First-principles data

Al2 Bi1 La1 O6 in Imm2, phosphorus substitutional on oxygen (site 2 of 3), doped with 2.78% phosphorus | r2SCAN+D3(BJ) | calculated width of the largest electronic gap close to EF 1.554 eV | calculated energy gap between occupied and unoccupied states 0.425 eV
ScGaAlN3 in P3m1, Ti substituting for Sc, 1 in 4 | vdW-DF-C09 (remark: doubtful) | total spin magnetic moment of the cell 0.072 μ_B | maximum local spin moment 0.040 μ_B
Mg1 Sn1 Te4 Tl2 in I-42m, lead substitutional on tin, site fraction 1/4 | r2SCAN meta-GGA | calculated width of the largest electronic gap close to EF 0.434 eV | calculated energy gap between occupied and unoccupied states 0.434 eV
LiMnPO4 in Cmcm, neutral O vacancy (3-fold site), 28-atom cell | vdW-DF2 (remark: not the ground state) | calculated width of the largest electronic gap close to EF 1.226 eV | calculated energy gap between occupied and unoccupied states 1.226 eV
Ni2 Si2 Ti1 in P4/nmm | r2SCAN meta-GGA | N(E) within ~0.2 eV of EF 0.510 states/eV per atom
Cl3 K1 Tc1 in Cc, neutral native chlorine interstitial, periodic cell with 40 atoms | r2SCAN50 (remark: doubtful) | calculated width of the largest electronic gap close to EF 5.154 eV
Ca1 Mg1 Sb2 (1 0 0) in Pmmn, t_film = 4.4 Å | HISS | calculated min. direct gap 1.091 eV
ScFeCo2C in P4/mmm, Ni substituting for Co, 1 in 12 | DFT (PBEsol) | a-axis length 3.763 Å | c lattice constant 3.776 Å | average nearest-neighbor distance at the 2-coordinate dopant site 1.889 Å | ΔV_atom/V_atom 0.153 %
SrMgAgAl2 in Imm2 | HSE06 hybrid DFT (remark: doubtful: it includes the strain energy of another functional's geometry) | E_f -0.23 eV/atom
Ba2 Na1 O6 Ru1, (110)-cut slab, around 12 angstroms thick, outermost oxygen swapped out for carbon | r2SCAN meta-GGA | magnetic moment per atom 0.20 μB per atom
ordered W0.75Mo0.25S1.25Te0.75 in Pm, neutral sulfur-site vacancy (site 5 of 5), periodic cell with 24 atoms | r2SCAN meta-GGA (remark: doubtful) | total spin magnetic moment of the cell 0.125 μ_B | maximum local spin moment 0.141 μ_B
Cu4 In1 Sb1 in F-43m, cadmium substitutional on antimony, site fraction 1/4 | PET-MAD-S 1.6+D3(BJ) (machine-learned potential) | substitution energy -0.90 eV
Y2CuGa in P4/mmm | r2SCAN meta-GGA | cell volume per atom 21.9 Å3/atom
As1 Ga1 Hf4 N2 in P-6m2 | HSE06 hybrid DFT | N(E) within ~0.4 eV of EF 0.250 states/eV per atom
Ba1 Br2 O6 in C2/c | MACE-MPA-0 (machine-learned potential) | E_f -0.94 eV/atom [observed: formation enthalpy = -752.7 kJ/mol (compiled standard thermochemical table)]
Al2 Ru1 Ti1 in F-43m | DFT (PBEsol) | calculated width of the largest electronic gap close to EF 0.490 eV | calculated energy gap between occupied and unoccupied states 0.490 eV